crystal	symmetry	theory	volume [Å³/atom]	observed
ZnCN2	R-3m, No. 166	r²SCAN	10.6	ZnCN2 (I-42d): volume 13.16 Å³/atom (293 K, diffraction)